First-principles data

HSE run on RhNiPt₂Al₄ in Imm2, No. 44 (remark: doubtful: it includes the strain energy of another functional's geometry) finished: enthalpy of formation = -1.05 eV per atom
PET-MAD-S 1.6 (machine-learned potential) run on Ge₄S₂SeTe in R3m, No. 160, R3m ordered phase, 10% dissimilar pairs finished: enthalpy of formation = -0.12 eV per atom
r²SCAN run on Nb₂C (niobium hemicarbide) in P3̄m1, No. 164 finished: enthalpy of formation = -0.62 eV per atom; vs measured: Nb2C (phase not stated): formation enthalpy = -45.4 kcal/mol (298 K)
r²SCAN run on Co₃RhAl₄ in Im3̄m, No. 229 finished: enthalpy of formation = -0.69 eV per atom
GGA-PBEsol run on Ca₂PtNi₃P₄ in P4̄m2, No. 115 finished: enthalpy of formation = -0.90 eV per atom
OFR2 run on Co₅Pd₄Ni in P3m1, No. 156 (remark: doubtful: it includes the strain energy of another functional's geometry) finished: enthalpy of formation = 0.09 eV per atom
r²SCAN run on TaMo₂Si₃C₆ in P3m1, No. 156 finished: enthalpy of formation = 0.10 eV per atom
r2SCAN+D3(BJ) run on KSbI4 in C2/m finished: enthalpy of formation = -1.03 eV per atom
HSE run on PdNi4Cu4In3 in P3m1 finished: enthalpy of formation = -0.07 eV per atom
LDA run on ZnTiCl₆ in R3̄, No. 148 (remark: doubtful: it includes the strain energy of another functional's geometry) finished: enthalpy of formation = -1.53 eV per atom
rVV10 run on CsTiS₂ in R3m, No. 160 finished: enthalpy of formation = -1.43 eV per atom
r2SCAN+rVV10 run on PbHf₂ZrO₇ in P2₁/m, No. 11 (remark: doubtful: it includes the strain energy of another functional's geometry) finished: enthalpy of formation = -3.41 eV per atom
MACE-MPA-0 (machine-learned potential) run on La4PbAsTe2 in P2/m finished: enthalpy of formation = -1.39 eV per atom
LDA run on WRh3 in P63/mmc finished: enthalpy of formation = -0.30 eV per atom
r²SCAN run on Zn₅S₂SeTe₂ in Cm, No. 8 finished: enthalpy of formation = -0.75 eV per atom
PET-OMat-S (machine-learned potential) run on Mg2Hg2SSe3 in R3m finished: enthalpy of formation = -0.71 eV per atom
HSE06+D3(BJ) run on Pd5SnTe2 in I4/mmm (remark: doubtful: it includes the strain energy of another functional's geometry) finished: enthalpy of formation = -0.60 eV per atom
GGA-PBEsol run on Ba₃In₄O₉ in R32, No. 155 finished: enthalpy of formation = -2.08 eV per atom
r²SCAN run on Na₄NpO₅ in I4/m, No. 87 finished: enthalpy of formation = -2.44 eV per atom; vs measured: formation enthalpy = -2300 kJ/mol (298.15 K, solution calorimetry)
MS-B86bl run on TaMo₂ in Fd3̄m, No. 227 finished: enthalpy of formation = 0.07 eV per atom
HSE run on Ga₃TiSn₂N₂ in P3m1, No. 156 finished: enthalpy of formation = -0.18 eV per atom
LDA run on HfTaSnTe₆ in P3m1, No. 156 (remark: doubtful: it includes the strain energy of another functional's geometry) finished: enthalpy of formation = -0.35 eV per atom
AM05 run on Pb₃SnS₄ in C2/c, No. 15 (remark: doubtful: it includes the strain energy of another functional's geometry) finished: enthalpy of formation = -0.53 eV per atom
HSE run on AuHg₄ in I4/m, No. 87 finished: enthalpy of formation = 0.09 eV per atom